DFT results

Ba₂BiNbO₆ (P4/mmm) was studied in DFT (r2SCAN), where its lattice constant a equals 4.292 Å, its lattice parameter c equals 8.579 Å, its theoretical density equals 7.066 g/cm^3, its average nearest-neighbour interatomic distance equals 2.253 Å, its shortest center-to-vertex distance in the Nb coordination polyhedron equals 1.919 Å and its maximum first-shell Nb–neighbour separation r_max equals 2.146 Å. CuPt-ordered GaAlAs₂ (R3m) (at a pressure of 2 GPa) was studied in GLLB-SC, where its computed band gap equals 1.74 eV. ScLuAl₂O₆ (P4/mmm) was studied in DFT (PBE), where its computed Eg^dir equals 2.084 eV. Within DFT (PBEsol), Pb₄GeSn₃ (Cm) is found to have a theoretical density of 7.183 g/cm^3, an average nearest-neighbour interatomic distance of 2.799 Å, a lattice constant a of 15.56 Å, a unit-cell parameter b of 4.642 Å, a lattice parameter c of 8.162 Å and a ∠(a, c) of the conventional cell of 99.51 degrees. tantalum dioxyfluoride (P4/mmm) was studied in revPBE (remark: doubtful), where its conduction-band effective mass equals 0.55 m_0. Within DFT (PBEsol), lead telluride (Fm3̄m) (using the SnTe cell parameters) is found to have an average nearest-neighbour interatomic distance of 3.142 Å and a mean Pb-site bond distance (CN = 6) of 3.142 Å. Within DFT (PBE), Na₃Li₃Bi₂ (P3m1) (remark: doubtful: the gap is so narrow that the bands may be crossed or inverted) is found to have a computed band gap of 0.10 eV. Within PBE+rVV10L, Ge₉C (Imm2) (remark: doubtful: it includes the strain energy of another functional's geometry) is found to have a formation energy of 0.22 eV atom⁻¹. Within DFT (PBEsol), Ga3AsSb2 (P3m1) (remark: doubtful) is found to have a density of electronic states g(E) within roughly 0.2 eV on either side of the Fermi level of 0.034 states/eV per atom. Within revTPSS, FeCoPtNi (Pmmm) (-1.6% biaxial strain in the (010) plane) is found to have a total magnetic moment per atom of 1.41 μB per atom. Experiment gives unstrained Fe0.25Co0.25Ni0.25Pt0.25 (alloy, Fm-3m) a saturation moment per atom of 1.464 μB (magnetization isotherm at 50 K). Within PET-MAD-S 1.6 (machine-learned potential), MgSiN2 (P-6m2) is found to have a volume per atom of 13.4 A^3/atom. Y₂V₂O₃S₃ (P4̄m2) was studied in DFT (PBEsol), where its total magnetic moment per atom equals 0.38 μB per atom. ZrTiSi₂ (Pmmm) (at a pressure of 6 GPa) was studied in PET-OMat-S (machine-learned potential), where its volume per atom equals 15.7 A^3/atom. Within GLLB-SC, ZrO2 (P42/nmc) (+3.38% shear strain between [110] and [001]) is found to have a conduction-band effective mass of 1.04 m_0. simple cubic Ge (Pm-3m) was studied in TPSS, where its bulk modulus B equals 87 GPa. As measured, Ge (diamond, Fd-3m) has a bulk modulus of 75 GPa (single crystal, adiabatic). Sr₂ZrTiO₆ (P4mm) (at a pressure of 4 GPa) was studied in DFT (PBEsol), where its volume per atom equals 12.7 A^3/atom. Within DFT (PBE), L10 NiFe (P4/mmm) (-1% biaxial strain in the (001) plane) is found to have a volume per atom of 11.2 A^3/atom. Experimentally, unstrained NiFe (P4/mmm) has a volume of 11.49 Å³/atom (diffraction). Al3In (Pm-3m) was studied in MACE-MPA-0 (machine-learned potential), where its GH equals 14.90 GPa, its E_Hill equals 40.92 GPa, its c11 equals 74.47 GPa, its c12 equals 43.27 GPa, its c44 equals 14.45 GPa and its Voigt-Reuss-Hill Poisson ratio ν_VRH equals 0.373. Within MACE-MPA-0 (machine-learned potential), FeNiCdZn (Pmm2) is found to have a formation energy of 0.16 eV atom⁻¹. Within DFT (PBE), Al (Fm-3m) (started as fcc) is found to have a density of electronic states g(E) within roughly 0.2 eV on either side of the Fermi level of 0.411 states/eV per atom, an average Fermi velocity of 14.32 10⁵ m/s, a GH of 28.78 GPa, an E_Hill of 77.00 GPa, a c11 of 112.1 GPa and a c12 of 62.62 GPa. As measured, Al (Fm-3m) has a shear modulus of 26.1 GPa, a Young's modulus of 70 GPa (thin rod), a C11 of 108.2 GPa (fcc, single crystal, 298 K) and a C12 of 60.4 GPa (at room temperature, on a single crystal). Within DFT (PBEsol), NbWHf₂O₈ (Pm) is found to have a density of electronic states g(E) within roughly 0.4 eV on either side of the Fermi level of 0.368 states/eV per atom. Fe₃Pd₇Ga₄ (R3) was studied in DFT (PBE), where its formation energy equals -0.34 eV atom⁻¹. A sheet of BAs was studied in hybrid DFT (HSE06), where its ionisation energy equals 5.18 eV. Within DFT (PBE), CdZn₂Te₃ (P3m1) is found to have a lattice constant a of 4.466 Å, a lattice parameter c of 11.00 Å, a theoretical density of 5.470 g/cm^3, an average nearest-neighbour interatomic distance of 2.703 Å, a shortest center-to-vertex distance in the Cd coordination polyhedron of 2.810 Å and a maximum first-shell Cd–neighbour separation r_max of 2.847 Å. Within DFT (PBEsol), ZnSiS₃ (Cc) (-1.5% strain applied along the [001] axis) is found to have a conduction-band effective mass of 0.49 m_0. L12 CoNi3 (Pm-3m) was studied in DFT (LDA) (remark: doubtful: it includes the strain energy of another functional's geometry), where its structural energy difference relative to the R3̄m form equals 19.70 meV atom⁻¹. Ta₂NbN₃ (P3̄m1) was studied in DFT (PBEsol), where its theoretical density equals 12.97 g/cm^3, its average nearest-neighbour interatomic distance equals 2.214 Å, its lattice constant a equals 2.896 Å and its lattice parameter c equals 17.52 Å. Within optB86b-vdW, HfGeSi₂O₈ (Pm) (+1.5% (010) biaxial strain) is found to have a computed Eg^dir of 1.915 eV. Hf₇NbC₄ (R3m) was studied in DFT (PBE), where its theoretical density equals 11.78 g/cm^3, its average nearest-neighbour interatomic distance equals 2.235 Å, its lattice constant a equals 6.515 Å, its lattice parameter c equals 16.00 Å and its mean Hf-site bond distance (CN = 3) equals 2.271 Å. Within LAK, iron germanium sulfide (Fd3̄m) is found to have a density of electronic states g(E) within roughly 0.4 eV on either side of the Fermi level of 0.174 states/eV per atom. Within rSCAN, a sheet of CrMoO6 (+0.5% biaxial strain in its plane) is found to have a computed Eg^dir of 1.675 eV. Within MACE-MPA-0 (machine-learned potential), CuCrWS₄ (P2/m) is found to have a lowest optical-branch frequency at the BZ center (negative for an imaginary mode) of -111.7 cm⁻¹.